{"formula": "rhombohedral GeSb2Se2Te2", "sg": "R-3m", "xc": "r2SCAN meta-GGA", "remark": "without LO-TO splitting", "maximum zone-center phonon frequency (no LO-TO splitting) [cm^-1]": 176}
{"formula": "tetragonal NbMoPd", "sg": "P4/nmm", "case": "+1% biaxial strain in the (001) plane", "xc": "HSE06 hybrid DFT", "remark": "without LO-TO splitting", "maximum zone-center phonon frequency (no LO-TO splitting) [cm^-1]": 278}
{"formula": "trigonal Te", "sg": "P3_121", "case": "+1% uniaxial strain along [0001]", "xc": "PBEsol+D3", "remark": "doubtful: it relaxed to a cell whose proportions differ from the given one's by over 8%; without LO-TO splitting", "maximum zone-center phonon frequency (no LO-TO splitting) [cm^-1]": 126, "lab value": "unstrained Te (P3221): highest zone-centre phonon 141 cm⁻¹ (Raman at room temperature)"}
{"formula": "tetragonal Mg9InGa2", "sg": "P4/mmm", "xc": "DFT (PBEsol)", "remark": "without LO-TO splitting", "maximum zone-center phonon frequency (no LO-TO splitting) [cm^-1]": 267}
{"formula": "zincblende BP", "sg": "F-43m", "case": "+4.5% shear strain between [110] and [001]", "xc": "PBEsol+D3(BJ)", "remark": "without LO-TO splitting", "maximum zone-center phonon frequency (no LO-TO splitting) [cm^-1]": 850, "lab value": "unstrained BP (zinc blende, F-43m): highest zone-centre phonon 794 cm⁻¹ (300 K, Raman scattering)"}
{"formula": "GaAl6P7", "sg": "R3m", "xc": "PET-OMat-S (machine-learned potential)", "remark": "without LO-TO splitting", "maximum zone-center phonon frequency (no LO-TO splitting) [cm^-1]": 469}
{"formula": "rhombohedral ordered Cd0.75Hg0.25Te", "sg": "R3m", "case": "+2.25% uniaxial strain along [1-100], other dimensions held", "xc": "PET-OMat-S (machine-learned potential)", "remark": "without LO-TO splitting", "maximum zone-center phonon frequency (no LO-TO splitting) [cm^-1]": 141}
{"formula": "tetragonal ordered Mg0.5Zn0.5BeS2", "sg": "P-42m", "case": "-1% biaxial strain in the (001) plane", "xc": "SevenNet-0 (machine-learned potential)", "remark": "without LO-TO splitting", "maximum zone-center phonon frequency (no LO-TO splitting) [cm^-1]": 528}
{"formula": "orthorhombic TiAuZnAl", "sg": "Pmmm", "xc": "PET-OMAD-S (machine-learned potential)", "remark": "without LO-TO splitting", "maximum zone-center phonon frequency (no LO-TO splitting) [cm^-1]": 330}
{"formula": "trigonal Hf3Pt2SSe9", "sg": "P3m1", "xc": "rVV10", "remark": "without LO-TO splitting", "maximum zone-center phonon frequency (no LO-TO splitting) [cm^-1]": 283}
{"formula": "tetragonal LaAgOSe", "sg": "P4/nmm", "case": "+2% uniaxial strain along [001]", "xc": "r2SCAN meta-GGA", "remark": "without LO-TO splitting", "maximum zone-center phonon frequency (no LO-TO splitting) [cm^-1]": 439}
{"formula": "trigonal ordered Sr2BO3Br0.5Cl0.5", "sg": "P3m1", "xc": "r2SCAN meta-GGA", "remark": "without LO-TO splitting", "maximum zone-center phonon frequency (no LO-TO splitting) [cm^-1]": 1253}
{"formula": "orthorhombic ordered Ga0.75Al0.25P0.25As0.75", "sg": "Amm2", "xc": "DFT-LDA", "remark": "without LO-TO splitting", "maximum zone-center phonon frequency (no LO-TO splitting) [cm^-1]": 383}
{"formula": "Zn2HfSiO6", "sg": "R3", "xc": "r2SCAN+D3(BJ)-ATM", "remark": "without LO-TO splitting", "maximum zone-center phonon frequency (no LO-TO splitting) [cm^-1]": 814}
{"formula": "monoclinic CdSbCl", "sg": "P2_1/m", "xc": "r2SCAN+D3(BJ)", "remark": "doubtful: it relaxed to a cell whose proportions differ from the given one's by over 8%; without LO-TO splitting", "maximum zone-center phonon frequency (no LO-TO splitting) [cm^-1]": 221}
{"formula": "rhombohedral TlSbF6", "sg": "R-3m", "xc": "DFT (PBEsol)", "remark": "without LO-TO splitting", "maximum zone-center phonon frequency (no LO-TO splitting) [cm^-1]": 605}